First-principles data

1. InBNSb (R3m): SCAN average DOS within approximately ±0.2 eV of the Fermi level 0.115 states/eV per atom
2. Ag3 Cl4 K1 (Pm-3m): DFT (PBE) electron effective mass m* 0.29 m_e
3. Ag: vdW-DF-cx average DOS within approximately ±0.4 eV of the Fermi level 0.284 states/eV per atom
4. Ag3 Pd1 (Pm-3m): DFT (PBEsol) bulk modulus B0 137 GPa
5. Ge3 Si1 (P-4m2), +1.5% uniaxial deformation along [001]: DFT (PBEsol) single-crystal elastic constant C44 63.24 GPa, E_strained − E_unstrained 1.540 meV/atom, axial stress under uniaxial loading (tensile positive) 1.525 GPa, Hill-averaged Poisson ratio 0.206, longitudinal sound speed in the polycrystalline material 5.566 km s⁻¹, polycrystalline shear wave velocity 3.386 km s⁻¹
6. CsCl-type PdBe: SCAN computed band-gap energy 0.0 eV
7. rock-salt LiBr (Fm-3m): DFT (PBE) arithmetic mean of the Voigt and Reuss shear moduli 16.23 GPa, E_Hill 40.27 GPa, single-crystal elastic constant C11 42.63 GPa, single-crystal elastic constant C12 17.43 GPa, single-crystal elastic constant C44 19.24 GPa [measured: shear modulus = 14.7 GPa (rock salt, 300 K, Hill average of single-crystal elastic constants, ultrasonic pulse), Young's modulus = 37.67 GPa (NaCl structure, polycrystal, 298 K, Voigt-Reuss-Hill average of single-crystal constants, from single-crystal elastic constants), C11 = 39.4 GPa (rocksalt), C12 = 18.8 GPa (rock salt, single crystal), C44 = 18.85 GPa (NaCl type, single crystal, 300 K, adiabatic)]
8. hexagonal HfB₂: DFT (PBEsol) average DOS within approximately ±0.4 eV of the Fermi level 0.092 states/eV per atom, arithmetic mean of the Voigt and Reuss shear moduli 256.9 GPa, E_Hill 583.0 GPa, single-crystal elastic constant C11 628.8 GPa, single-crystal elastic constant C12 64.74 GPa, single-crystal elastic constant C13 134.3 GPa [measured: shear modulus = 236 GPa (hexagonal, average shear modulus), Young's modulus = 581 GPa (polycrystal, 97.2% dense, micro-indentation at 3 N)]
9. 3R-CuInO₂: DFT (PBEsol) (remark: doubtful) Tr(κL)/3 at room temperature 24.84 W m-1 K-1, c-axis κ_lat at room temperature 29.22 W m-1 K-1, directionally averaged lattice thermal conductivity at room temperature without isotope scattering 25.27 W m-1 K-1
10. PbSb2O6 (P-31m), at 6 GPa: PET-OMat-S (machine-learned potential) volume per atom 14 A^3/atom [measured: PbSb2O6 (P-31m) at ambient pressure: volume = 14.54 Å³/atom (diffraction)]
11. CaF2-type PtAl₂: DFT (PBEsol) volume per atom 17 A^3/atom [measured: volume = 17.20 Å³/atom (diffraction)]
12. ZnCu (P63/mmc): r2SCAN meta-GGA ρλ product along [001] 7.681 10⁻¹⁶ Ω m²
13. graphite (C) (P63/mmc), +3% shear strain between [1-100] and [11-20]: GFN1-xTB (tight binding) computed band-gap energy 0.0 eV [measured: unstrained C (graphite, P63/mmc): band gap = 0.0 eV (0 K)]
14. vacancy-ordered double perovskite Rb₂PtCl₆ (Fm-3m): PET-MAD-S 1.6 (machine-learned potential) volume per atom 28 A^3/atom [measured: volume = 26.82 Å³/atom (diffraction)]
15. CaCN2 (R-3m), -0.75% biaxial strain in the (0001) plane: DFT (PBEsol) (remark: without LO-TO splitting) highest-frequency Γ mode without LO–TO splitting 2090 cm⁻¹ [measured: unstrained CaCN2 (R-3m): highest zone-centre phonon = 2031 cm⁻¹ (powder, IR absorption)]
16. C15 ZrMo₂, (001) biaxial strain, ε∥ = +2.4%, ε⊥ = 0: DFT (PBEsol) average DOS within approximately ±0.2 eV of the Fermi level 0.572 states/eV per atom, Drude plasma energy ħω_p averaged over directions 4.876 eV, intraband plasma energy for polarisation parallel to the basal plane 4.907 eV, free-carrier plasma energy in the c direction 4.814 eV, direction-averaged resistivity scaling figure of merit (ρ0λ) 12.14 10⁻¹⁶ Ω m², bulk resistivity × MFP, basal plane 12.04 10⁻¹⁶ Ω m²
17. B3 ZnO, -2% isotropic strain within the (001) plane: DFT (PBEsol) Hill-averaged Poisson ratio 0.388, longitudinal sound speed in the polycrystalline material 5.901 km s⁻¹, polycrystalline shear wave velocity 2.525 km s⁻¹, Debye temperature from elastic wave velocities 374.6 K [measured: unstrained ZnO (P63mc): Poisson's ratio = 0.36 (polycrystal, 298 K), Debye temperature = 416 K; unstrained ZnO (wurtzite, P63mc): transverse speed of sound = 2.857 km/s (single crystal, 298 K, Hill average from single-crystal constants, ultrasonic pulse); unstrained ZnO (zincite, P63mc): longitudinal speed of sound = 6.4 km/s]
18. Al1 Ga1 N2 (P3m1), +2% isotropic strain within the (11-20) plane: PBE+D3 volume per atom 11 A^3/atom
19. zincblende InN: DFT (PBEsol) bulk modulus B0 135 GPa [measured: InN (wurtzite, P63mc): bulk modulus = 126 GPa]
20. As1 La2 P1 (P4/mmm): DFT (PBEsol) density ρ 5.772 g/cc, average nearest-neighbor distance ⟨dNN⟩ 3.022 angstrom, mean bond length at the P site for 6-fold coordination 3.022 angstrom, mean bond length at the As site for 6-fold coordination 3.022 angstrom
21. B2 TiRu: PET-OMAD-S (machine-learned potential) bulk modulus B0 206 GPa
22. B2 CaTl: r2SCAN meta-GGA average DOS within approximately ±0.2 eV of the Fermi level 0.442 states/eV per atom, Fermi-surface average of vF 10.14 10⁵ m/s
23. WMoSi (R3m): WC average DOS within approximately ±0.2 eV of the Fermi level 1.048 states/eV per atom, Fermi-surface average of vF 3.844 10⁵ m/s
24. Cu1 Nb2 Ru1 (P4/mmm): DFT (PBEsol) wavenumber of the lowest-lying optical phonon at the Brillouin zone centre (negative if imaginary) 120.0 cm⁻¹